Calculated properties

We ran hybrid DFT (HSE06) on Rb2PbTe2 (Ibam) and found that its unit-cell parameter a is 8.481 angstrom, its length of lattice vector b is 14.71 angstrom, its cell parameter along the c axis is 7.663 angstrom, its ρ is 4.401 g cm⁻³ and its mean nearest-neighbour distance is 3.356 angstrom.
When Ca2TiRh3 (#166) (biaxial ε_∥ = +2.4%, (11-20) plane) is calculated with DFT (r2SCAN), the unit-cell parameter a is 5.775 angstrom, the cell parameter along the c axis is 11.96 angstrom, the ρ is 6.438 g cm⁻³, the mean nearest-neighbour distance is 2.712 angstrom, the distance from rhodium to the closest atom in its first coordination shell is 2.576 angstrom and the first-shell Rh bond distance (max.) is 3.265 angstrom.
When PbGeSi (#164) (biaxial ε_∥ = +2.4%, (0001) plane) is calculated with DFT (r2SCAN), the unit-cell parameter a is 3.881 angstrom, the cell parameter along the c axis is 12.42 angstrom, the ρ is 6.311 g cm⁻³, the mean nearest-neighbour distance is 2.528 angstrom, the distance from lead to the closest atom in its first coordination shell is 2.835 angstrom and the first-shell Pb bond distance (max.) is 2.835 angstrom.
We ran r²SCAN+D3(BJ) on ordered Hf0.25Zr0.75Se1.5Te0.5 (#156) (external pressure of 1.5 GPa) and found that its unit-cell parameter a is 3.789 angstrom, its cell parameter along the c axis is 24.71 angstrom, its ρ is 6.385 g cm⁻³, its mean nearest-neighbour distance is 2.705 angstrom, its distance from zirconium to the closest atom in its first coordination shell is 2.656 angstrom and its first-shell Zr bond distance (max.) is 2.891 angstrom.
When Ta2MoS4Te2 (#156) is calculated with r²SCAN+D3(BJ), the unit-cell parameter a is 3.374 angstrom, the cell parameter along the c axis is 19.90 angstrom, the ρ is 7.121 g cm⁻³ and the mean nearest-neighbour distance is 2.553 angstrom.
When Li3AgI4 (Fmm2) is calculated with hybrid DFT (HSE06), the unit-cell parameter a is 9.131 angstrom, the length of lattice vector b is 9.132 angstrom, the cell parameter along the c axis is 12.90 angstrom, the ρ is 3.930 g cm⁻³ and the mean nearest-neighbour distance is 2.782 angstrom.
When AuAgSn4 (#123) is calculated with DFT (r2SCAN), the unit-cell parameter a is 4.729 angstrom, the cell parameter along the c axis is 6.824 angstrom, the ρ is 8.484 g cm⁻³ and the mean nearest-neighbour distance is 2.909 angstrom.
We ran DFT (r2SCAN) on ScCo3B2 (#191) and found that its unit-cell parameter a is 4.883 angstrom, its cell parameter along the c axis is 2.918 angstrom, its ρ is 6.707 g cm⁻³, its mean nearest-neighbour distance is 2.161 angstrom, its distance from cobalt to the closest atom in its first coordination shell is 2.029 angstrom and its first-shell Co bond distance (max.) is 2.029 angstrom. As measured, it has a = 4.864, c = 2.997 Å (diffraction).
We ran DFT (r2SCAN) on SrFeCr2O8 (#164) and found that its unit-cell parameter a is 5.405 angstrom, its cell parameter along the c axis is 6.754 angstrom, its ρ is 3.648 g cm⁻³, its mean nearest-neighbour distance is 1.757 angstrom, its distance from oxygen to the closest atom in its first coordination shell is 1.622 angstrom and its first-shell O bond distance (max.) is 1.663 angstrom.
We ran DFT (r2SCAN) on Zr6CrAs2 (#189) and found that its unit-cell parameter a is 7.478 angstrom, its cell parameter along the c axis is 3.648 angstrom, its ρ is 7.042 g cm⁻³, its mean nearest-neighbour distance is 2.757 angstrom, its distance from chromium to the closest atom in its first coordination shell is 2.595 angstrom and its first-shell Cr bond distance (max.) is 2.595 angstrom.
When C4Te6 (#14) is calculated with rVV10, the unit-cell parameter a is 6.599 angstrom, the length of lattice vector b is 7.520 angstrom, the cell parameter along the c axis is 11.43 angstrom, the ρ is 4.935 g cm⁻³ and the interaxial angle β in the conventional cell is 105.2 °.
When Nb5Ir4Pd (P4/mmm) (-2% uniaxial strain along [001]) is calculated with DFT (r2SCAN), the unit-cell parameter a is 2.870 angstrom, the cell parameter along the c axis is 19.19 angstrom, the ρ is 14.07 g cm⁻³, the mean nearest-neighbour distance is 2.778 angstrom, the distance from iridium to the closest atom in its first coordination shell is 2.756 angstrom and the first-shell Ir bond distance (max.) is 2.870 angstrom.